Calculated properties

[r2SCAN+rVV10] monoclinic zinc azide (Zn(N3)2) [C2]: atomic volume = 13.5 Å³/atom
[r²SCAN] monoclinic Ga4Ni2Er3 [C2/m]: atomic volume = 18.1 Å³/atom
[HSE06] monoclinic WCa2O5 [P21/c]: atomic volume = 12.9 Å³/atom
[HSE06] rhombohedral Ge5Te6 [R-3m]: atomic volume = 27.6 Å³/atom
[HSE06] CuCd2GaTe4 [I-42m]: atomic volume = 31.4 Å³/atom
[LDA] trigonal Ti3LiTe6 [P-31m]: atomic volume = 23.9 Å³/atom
[r2SCAN+rVV10] tetragonal Sn2Mg5 [P42/mnm]: atomic volume = 24.3 Å³/atom
[r2SCAN+rVV10] Sr8AgN4 [R-3m]: atomic volume = 28.5 Å³/atom
[r2SCAN+rVV10] GeSb4S7 [P-3m1]: atomic volume = 23.6 Å³/atom
[r²SCAN] tetragonal TlHg3Sr4 [I4/mmm]: atomic volume = 31.8 Å³/atom
[r²SCAN] B-Nb2O5 [C2/c]: atomic volume = 12.1 Å³/atom [experimental value: volume 11.91 Å³/atom (diffraction)]
[r²SCAN] monoclinic Na3BP2 [P21/c]: atomic volume = 22.8 Å³/atom [experimental value: volume 23.12 Å³/atom (diffraction)]
[r²SCAN] orthorhombic Mo4Gd4O11 [Pbam]: atomic volume = 13.1 Å³/atom [experimental value: volume 12.93 Å³/atom (293 K, diffraction)]
[r²SCAN] rhombohedral Ru3ZrBa4O12 [R-3m]: atomic volume = 14.1 Å³/atom
[r2SCAN0] monoclinic CrBa2O5 [C2/m]: atomic volume = 18.0 Å³/atom
[HSE06] orthorhombic GaKTe [Imma]: atomic volume = 38.2 Å³/atom